DFT results

Compound; Symmetry; Case; Functional; Result; experiment
Pd2Cd3; P-3m1; -; PET-OMAD-S (machine-learned potential); "Hill shear modulus 24.87 GPa; modulus of elasticity (Hill average) 68.92 GPa; stiffness matrix element C11 135.6 GPa; stiffness matrix element C12 96.93 GPa; stiffness matrix element C13 60.02 GPa; stiffness matrix element C33 198.9 GPa"; -
SnGeO4; Cmmm; -; DFT-PBEsol; "Hill shear modulus 105.2 GPa; modulus of elasticity (Hill average) 270.6 GPa; Poisson's ratio (Voigt–Reuss–Hill average) 0.287; longitudinal acoustic velocity (polycrystalline average) 7.326 km/s; polycrystalline transverse sound velocity 4.007 km/s"; -
ScInN2; P-4m2, no. 115; -; MACE-MPA-0 (machine-learned potential); "Hill shear modulus 41.77 GPa; modulus of elasticity (Hill average) 112.2 GPa; stiffness matrix element C11 201.7 GPa; stiffness matrix element C12 63.39 GPa; stiffness matrix element C13 96.20 GPa; stiffness matrix element C33 154.5 GPa"; -
fcc palladium; -; -; DFT-PBEsol; "Hill shear modulus 51.29 GPa; modulus of elasticity (Hill average) 142.0 GPa; stiffness matrix element C11 243.3 GPa; stiffness matrix element C12 186.1 GPa; stiffness matrix element C44 75.82 GPa; highest Γ-point phonon frequency of the simulation cell 226.6 cm⁻¹"; shear modulus = 48.1 GPa (293 K), Young's modulus = 124 GPa (fcc), C11 = 234 GPa, C12 = 176.1 GPa (fcc), C44 = 71.73 GPa (cubic, single crystal, 300 K)
ZnAl2Se4 (zinc aluminum selenide); I-4, no. 82; -; DFT-PBEsol; "Hill shear modulus 25.67 GPa; modulus of elasticity (Hill average) 64.15 GPa; stiffness matrix element C11 62.67 GPa; stiffness matrix element C12 30.15 GPa; stiffness matrix element C13 33.45 GPa"; -
Zn2SSe; P3m1; -; DFT-PBEsol; "Hill shear modulus 30.61 GPa; modulus of elasticity (Hill average) 80.39 GPa; stiffness matrix element C11 114.8 GPa; stiffness matrix element C12 54.55 GPa; stiffness matrix element C13 42.46 GPa"; -
ZrSiC2; P3m1, no. 156; -; DFT-PBEsol; "Hill shear modulus 53.45 GPa; modulus of elasticity (Hill average) 144.7 GPa; stiffness matrix element C11 272.9 GPa; stiffness matrix element C12 96.76 GPa; stiffness matrix element C13 132.4 GPa"; -
B2NAs; P-4m2; +2% biaxial strain in the (100) plane; DFT-PBEsol; "Hill shear modulus 158.9 GPa; modulus of elasticity (Hill average) 368.1 GPa; strain energy per atom 11.65 meV atom⁻¹; average in-plane stress (σ_xx + σ_yy)/2 (tensile > 0) 9.711 GPa; Poisson's ratio (Voigt–Reuss–Hill average) 0.158; longitudinal acoustic velocity (polycrystalline average) 9.136 km/s"; -
Ta3NbP4; C2, no. 5; -; DFT-PBEsol; "Hill shear modulus 125.4 GPa; modulus of elasticity (Hill average) 315.2 GPa; highest Γ-point phonon frequency of the simulation cell 419.5 cm⁻¹; enthalpy of mixing ΔH_mix from the I41md end members NbP and TaP -1.203 meV atom⁻¹; Poisson's ratio (Voigt–Reuss–Hill average) 0.257; longitudinal acoustic velocity (polycrystalline average) 6.134 km/s"; -
B2 RuGa; -; -; MACE-MPA-0 (machine-learned potential); "Hill shear modulus 87.03 GPa; modulus of elasticity (Hill average) 226.4 GPa; stiffness matrix element C11 308.6 GPa; stiffness matrix element C12 129.6 GPa; stiffness matrix element C44 85.44 GPa; Poisson's ratio (Voigt–Reuss–Hill average) 0.301"; -
GaAlBP3; P3m1, no. 156; -; PET-OMAD-S (machine-learned potential); "Hill shear modulus 54.10 GPa; modulus of elasticity (Hill average) 136.9 GPa; stiffness matrix element C11 163.7 GPa; stiffness matrix element C12 56.40 GPa; stiffness matrix element C13 54.43 GPa; stiffness matrix element C33 224.6 GPa"; -
PtAu; P4/mmm, no. 123; -; PET-OMAD-S (machine-learned potential); "Hill shear modulus 34.14 GPa; modulus of elasticity (Hill average) 97.35 GPa; highest Γ-point phonon frequency of the simulation cell 176.2 cm⁻¹; ΔH_mix from the Fm-3m end members Pt and Au 72.85 meV atom⁻¹; Poisson's ratio (Voigt–Reuss–Hill average) 0.426; longitudinal acoustic velocity (polycrystalline average) 3.586 km/s"; -
Au2S (aurous sulfide); Pn-3m, no. 224; -; DFT-PBEsol; "Hill shear modulus 3.24 GPa; modulus of elasticity (Hill average) 9.58 GPa; stiffness matrix element C11 85.13 GPa; stiffness matrix element C12 79.83 GPa; stiffness matrix element C44 3.70 GPa"; -
Li2CuSb; F-43m, no. 216; -; DFT (LDA); "Hill shear modulus 44.07 GPa; modulus of elasticity (Hill average) 108.4 GPa; stiffness matrix element C11 93.89 GPa; stiffness matrix element C12 53.20 GPa; stiffness matrix element C44 73.44 GPa"; -
beta-AgI; P63mc; -; DFT-PBEsol; "Hill shear modulus 6.38 GPa; modulus of elasticity (Hill average) 18.03 GPa; stiffness matrix element C11 42.89 GPa; stiffness matrix element C12 30.89 GPa; stiffness matrix element C13 28.02 GPa"; shear modulus = 4.39 GPa (wurtzite, 298 K, Hill average of measured single-crystal constants, ultrasonic pulse), Young's modulus = 12 GPa (β), C11 = 29.3 GPa (β, single crystal, 298 K, constant electric field), C12 = 21.3 GPa (wurtzite, 298 K), C13 = 19.6 GPa (wurtzite, 298 K)
Ti2MoAl5; P4/mmm, no. 123; -; PET-OMAD-S (machine-learned potential); "Hill shear modulus 67.15 GPa; modulus of elasticity (Hill average) 170.2 GPa; stiffness matrix element C11 170.8 GPa; stiffness matrix element C12 112.0 GPa; stiffness matrix element C13 85.93 GPa; stiffness matrix element C33 185.9 GPa"; -
CrW3; Fm-3m, no. 225; -; PET-OMAD-S (machine-learned potential); "Hill shear modulus 106.0 GPa; modulus of elasticity (Hill average) 282.4 GPa; highest Γ-point phonon frequency of the simulation cell 229.6 cm⁻¹; ΔH_mix from the Im-3m end members Cr and W 74.02 meV atom⁻¹; Poisson's ratio (Voigt–Reuss–Hill average) 0.332; longitudinal acoustic velocity (polycrystalline average) 4.974 km/s"; -
vacancy-ordered double perovskite cesium tin(IV) chloride; Fm-3m, no. 225; -; DFT-PBEsol; "Hill shear modulus 6.12 GPa; modulus of elasticity (Hill average) 15.49 GPa; stiffness matrix element C11 17.25 GPa; stiffness matrix element C12 7.95 GPa; stiffness matrix element C44 7.35 GPa"; -
antiperovskite Sr3NBi; -; -; PET-OMAD-S (machine-learned potential); "Hill shear modulus 42.71 GPa; modulus of elasticity (Hill average) 99.27 GPa; stiffness matrix element C11 108.0 GPa; stiffness matrix element C12 19.50 GPa; stiffness matrix element C44 41.72 GPa; Poisson's ratio (Voigt–Reuss–Hill average) 0.162"; -
InAlP2; P-4m2; -1.6% uniaxial strain along [110]; DFT-PBEsol; "Hill shear modulus 38.05 GPa; modulus of elasticity (Hill average) 98.14 GPa; strain energy per atom 1.243 meV atom⁻¹; axial stress under uniaxial loading (tensile positive) -1.069 GPa; Poisson's ratio (Voigt–Reuss–Hill average) 0.290"; -
K2SrC2O6; R-3m, no. 166; -; DFT-PBEsol; "Hill shear modulus 20.15 GPa; modulus of elasticity (Hill average) 52.84 GPa; stiffness matrix element C11 99.86 GPa; stiffness matrix element C12 36.15 GPa; stiffness matrix element C13 29.20 GPa"; -
YInN2; P3m1, no. 156; -; MACE-MPA-0 (machine-learned potential); "Hill shear modulus 43.85 GPa; modulus of elasticity (Hill average) 116.2 GPa; stiffness matrix element C11 191.2 GPa; stiffness matrix element C12 98.89 GPa; stiffness matrix element C13 79.12 GPa; stiffness matrix element C33 128.2 GPa"; -
Ta2NbB6; R-3m; -; DFT-PBEsol; "Hill shear modulus 221.2 GPa; modulus of elasticity (Hill average) 537.5 GPa; highest Γ-point phonon frequency of the simulation cell 810.9 cm⁻¹; enthalpy of mixing ΔH_mix from the P6/mmm end members TaB2 and NbB2 -3.619 meV atom⁻¹; Poisson's ratio (Voigt–Reuss–Hill average) 0.215; longitudinal acoustic velocity (polycrystalline average) 7.589 km/s"; -
Al5BN6; P31m, no. 157; -; PET-OMAD-S (machine-learned potential); "Hill shear modulus 135.2 GPa; modulus of elasticity (Hill average) 335.6 GPa; highest Γ-point phonon frequency of the simulation cell 797.1 cm⁻¹; enthalpy of mixing ΔH_mix from the P63mc end members AlN and BN 107.5 meV atom⁻¹; Poisson's ratio (Voigt–Reuss–Hill average) 0.241; Vickers hardness H_V from an empirical formula 20.42 GPa"; -
KAuTe; P63/mmc, no. 194; -; DFT-PBEsol; "Hill shear modulus 16.81 GPa; modulus of elasticity (Hill average) 42.92 GPa; stiffness matrix element C11 96.66 GPa; stiffness matrix element C12 50.04 GPa; stiffness matrix element C13 10.49 GPa; stiffness matrix element C33 27.31 GPa"; -
KYS2; R-3m, no. 166; -; PET-OMAD-S (machine-learned potential); "Hill shear modulus 28.94 GPa; modulus of elasticity (Hill average) 71.26 GPa; stiffness matrix element C11 92.31 GPa; stiffness matrix element C12 22.79 GPa; stiffness matrix element C13 24.09 GPa; stiffness matrix element C33 72.68 GPa"; -
TiSiC2; P-4m2, no. 115; -; DFT (LDA); "Hill shear modulus 74.02 GPa; modulus of elasticity (Hill average) 197.6 GPa; stiffness matrix element C11 378.4 GPa; stiffness matrix element C12 62.68 GPa; stiffness matrix element C13 149.9 GPa"; -
zinc-blende gallium(III) arsenide; -; under uniaxial strain of -0.5% in the [110] direction; DFT-PBEsol; "Hill shear modulus 43.08 GPa; modulus of elasticity (Hill average) 107.4 GPa; strain energy per atom 0.243 meV atom⁻¹; Poisson's ratio (Voigt–Reuss–Hill average) 0.247; longitudinal acoustic velocity (polycrystalline average) 4.918 km/s"; unstrained GaAs (F-43m): shear modulus = 48.7 GPa, Young's modulus = 119 GPa (single crystal), Poisson's ratio = 0.23, longitudinal speed of sound = 5.24 km/s
B4Sb3P; P-43m, no. 215; -; DFT-PBEsol; "Hill shear modulus 96.28 GPa; modulus of elasticity (Hill average) 227.3 GPa; highest Γ-point phonon frequency of the simulation cell 666.5 cm⁻¹; enthalpy of mixing ΔH_mix from the F-43m end members BP and BSb 87.97 meV atom⁻¹; Poisson's ratio (Voigt–Reuss–Hill average) 0.180; Vickers hardness H_V from an empirical formula 14.54 GPa"; -
ScYN2; P4/nmm, no. 129; -; SevenNet-0 (machine-learned potential); "Hill shear modulus 100.9 GPa; modulus of elasticity (Hill average) 255.2 GPa; stiffness matrix element C11 315.8 GPa; stiffness matrix element C12 118.7 GPa; stiffness matrix element C13 108.9 GPa; stiffness matrix element C33 322.7 GPa"; -
rhombohedral antimony; R-3m, no. 166; pressurized to 2 GPa; DFT-PBEsol; "Hill shear modulus 31.86 GPa; modulus of elasticity (Hill average) 80.40 GPa; stiffness matrix element C11 110.9 GPa; stiffness matrix element C12 34.77 GPa; stiffness matrix element C13 39.70 GPa; stiffness matrix element C33 67.77 GPa"; "Sb (A7, R-3m) at ambient pressure: shear modulus = 20.7 GPa; Sb (R-3m) at ambient pressure: Young's modulus = 77.9 GPa (298 K), C11 = 99.4 GPa (single crystal, 298 K), C33 = 45 GPa (single crystal, 295 K); Sb (α-As type, R-3m) at ambient pressure: C12 = 32.2 GPa, C13 = 27.6 GPa"
Ti3Al (trititanium aluminide); P63/mmc, no. 194; pressurized to 3 GPa; DFT-PBEsol; "Hill shear modulus 63.63 GPa; modulus of elasticity (Hill average) 164.6 GPa; stiffness matrix element C11 212.2 GPa; stiffness matrix element C12 102.2 GPa; stiffness matrix element C13 76.53 GPa; stiffness matrix element C33 263.1 GPa"; Ti3Al (P63/mmc) at ambient pressure: shear modulus = 59 GPa, Young's modulus = 151 GPa, C11 = 183.2 GPa (single crystal, rectangular parallelepiped resonance), C12 = 87.8 GPa, C13 = 62.6 GPa (single crystal, rectangular parallelepiped resonance), C33 = 225.1 GPa (single crystal, rectangular parallelepiped resonance)